First-principles data

- LiGaO2 (space group Pna21): MACE-MPA-0+D3(BJ) (machine-learned potential) volume per atom 10.9 Å³/atom [experiment: volume = 10.75 Å³/atom (diffraction)]